Calculated properties

When the La2YHfAs4 (10-1) surface (P2/m) (top layer LaHfAs2, then As) is calculated with r2SCAN+rVV10, the work function Φ is 3.5 eV.

We ran DFT (r2SCAN) on the Y4Ni3Al (010) surface (Pmm2) (top layer Y2NiAl, then Y2Ni2) and found that its work function Φ is 3.6 eV.

When the (110) facet of SrLaO2(O2) (Cm) (top layer O, then O and Sr) is calculated with DFT (r2SCAN), the work function Φ is 4.8 eV.

When the LaMnCoGe2 (101) surface (I-4m2) (top layer Ge, then Mn) is calculated with DFT (r2SCAN), the work function Φ is 4.6 eV.

We ran DFT (r2SCAN) on the TbCo4B4 (101) surface (P42/nmc) (top layer half a plane of Tb2B2, then Co) and found that its work function Φ is 3.5 eV.

We ran DFT (r2SCAN) on the La2W2Si2C (100) surface (C2/m) (top layer half a plane of C, then La) and found that its work function Φ is 2.8 eV.

When the (0001) surface of NbS (P-6m2) (ending in half a plane of S over Nb) is calculated with DFT (r2SCAN), the work function Φ is 5.2 eV.

We ran DFT (r2SCAN) on the (10-10) surface of Ba6Pd2Ag (P-31m) (ending in Ba2Ag over Ba2Pd) and found that its work function Φ is 2.4 eV.

When the Mn2CoGa (011) surface (Imm2) (top layer Mn, then Ga) is calculated with DFT (r2SCAN), the work function Φ is 3.8 eV.

We ran DFT (r2SCAN) on the Zr6AuBi (110) surface (Pm-3) (top layer half a plane of AuBi, then 2 Zr) and found that its work function Φ is 3.9 eV.

We ran DFT (r2SCAN) on the La9In3C2 (0001) surface (P-3m1) (top layer La3In, then C) and found that its work function Φ is 3.2 eV.

When the (100) surface of LiCaSi2 (Pnma) (ending in half a plane of Li over Ca) is calculated with DFT (r2SCAN), the work function Φ is 2.5 eV.

When the (0001) facet of rhombohedral graphite (C) (R-3m) (top layer C, then C) is calculated with r2SCAN+rVV10, the work function Φ is 4.3 eV. As measured, C (graphite (HOPG), P63/mmc) has a work function of 4.56 eV ((0001) face, UPS secondary electron cut-off).

We ran DFT (r2SCAN) on the LaPt (010) surface (Cmcm) (top layer La, then Pt) and found that its work function Φ is 2.5 eV.

When the (011) surface of ScMg5In2 (Amm2) (ending in MgIn over 2 Mg) is calculated with DFT (r2SCAN), the work function Φ is 3.9 eV.

When the La8Bi4SbTe3 (01-12) surface (R-3m) (top layer La4Bi2SbTe, then La4Bi2Te2) is calculated with r2SCAN+rVV10, the work function Φ is 3.2 eV.